Calculated properties

Task: estimate the rVV10 result for trigonal Ga2Co2Se5 in P-3m1, no. 164 (at a pressure of 1.5 GPa).
Answer: cell volume per atom 20.8 Å^3/atom

Q: What does r²SCAN give for trigonal BiInAu3 in P3m1, no. 156 (biaxially strained by +3% in the (0001) plane)?
A: The cell volume per atom is 23.7 Å^3/atom.

Q: What does MACE-MPA-0+D3(BJ) (machine-learned potential) give for orthorhombic GaAlLi2K4P4 in I222, no. 23 (biaxially strained by -0.75% in the (001) plane)?
A: The cell volume per atom is 21.9 Å^3/atom.

Q: What does rev-vdW-DF2 give for orthorhombic GaSBr in Amm2, no. 38?
A: The cell volume per atom is 28.3 Å^3/atom.

Q: What does OFR2 give for cubic VSi in P213, no. 198?
A: The cell volume per atom is 13.0 Å^3/atom.

Q: What does r²SCAN give for rhombohedral Li4CaSb2 in R-3m, no. 166?
A: The cell volume per atom is 21.8 Å^3/atom.

Q: What does r²SCAN-L give for hexagonal WN in P63/mmc, no. 194?
A: The cell volume per atom is 10.2 Å^3/atom.
As measured, WN (P-6m2) has a volume of 10.23 Å³/atom (diffraction).

Q: What does MACE-MPA-0 (machine-learned potential) give for trigonal NbTa2Ge3C6 in P3m1, no. 156?
A: The cell volume per atom is 13.0 Å^3/atom.

Q: What does MACE-MPA-0 (machine-learned potential) give for Al2TiO5 in Pnnm (at 20 GPa)?
A: The cell volume per atom is 10.7 Å^3/atom.

Task: estimate the SOGGA result for tetragonal Nb3Ta5 in P4/mmm, no. 123 (biaxially strained by +0.75% in the (001) plane).
Answer: cell volume per atom 17.6 Å^3/atom

Q: What does r²SCAN+rVV10 give for trigonal SnInO3 in P-31m, no. 162 (biaxially strained by -2.4% in the (0001) plane)?
A: The cell volume per atom is 16.6 Å^3/atom.

Task: estimate the MACE-MPA-0 (machine-learned potential) result for tetragonal SnMn2Ge in I4mm, no. 107.
Answer: cell volume per atom 16.6 Å^3/atom

Task: estimate the GGA-PBEsol result for TiNb5NiPt in Pmm2 (-1.5% biaxial strain in the (100) plane).
Answer: cell volume per atom 15.9 Å^3/atom

Q: What does r²SCAN give for cubic PtPdNb6 in Pm-3, no. 200?
A: The cell volume per atom is 17.3 Å^3/atom.

Q: What does PBEsol+U give for L12 In3Tm?
A: The cell volume per atom is 24.1 Å^3/atom.
Experiment gives it a volume of 23.53 Å³/atom (diffraction).

Q: What does r²SCAN give for monoclinic MoNb10 in C2/m, no. 12 (at a pressure of 8 GPa)?
A: The cell volume per atom is 17.0 Å^3/atom.

Task: estimate the GGA-PBEsol result for rhombohedral GaF3 in R-3c, no. 167.
Answer: cell volume per atom 11.8 Å^3/atom
When GaF3 (R-3c) is measured, the volume is 11.77 Å³/atom (293 K, diffraction).

Q: What does GGA-PBEsol give for hexagonal TiLa3Sb5 in P63/mcm, no. 193 (-1% strain applied along the [11-20] axis)?
A: The cell volume per atom is 26.5 Å^3/atom.

Q: What does r²SCAN give for cubic In2La6N in Fm-3m, no. 225?
A: The cell volume per atom is 30.3 Å^3/atom.

Q: What does MACE-MPA-0+D3(BJ) (machine-learned potential) give for monoclinic Pd2Ba2SeS3 in C2, no. 5?
A: The cell volume per atom is 25.4 Å^3/atom.

Task: estimate the mBEEF result for tetragonal SnV2 in I4/mmm, no. 139 (biaxially strained by +1.5% in the (001) plane).
Answer: cell volume per atom 15.6 Å^3/atom

Q: What does PET-OMAD-S+D3(BJ) (machine-learned potential) give for rhombohedral HfOI2 in R3m, no. 160 (at a pressure of 0.5 GPa)?
A: The cell volume per atom is 21.9 Å^3/atom.

Q: What does GGA-PBEsol give for Ti3Sn2N5 in C2/m (-3% biaxial strain in the (010) plane)?
A: The cell volume per atom is 11.3 Å^3/atom.

Task: estimate the CHGNet 0.3.0 (machine-learned potential) result for orthorhombic AlIn4P4Sb in Imm2, no. 44.
Answer: cell volume per atom 26.6 Å^3/atom